r²SCAN gives HfZrO4 (space group Pc) a theoretical smallest direct gap of 4.742 eV. HSE06@PBE predicts that alpha-Si3N4 (space group P31c) (under uniaxial strain of -1.5% in the [11-20] direction) has a theoretical smallest direct gap of 6.253 eV. In experiments on unstrained Si3N4 (P31c), the optical gap is 5.6 eV (powder, diffuse reflectance edge).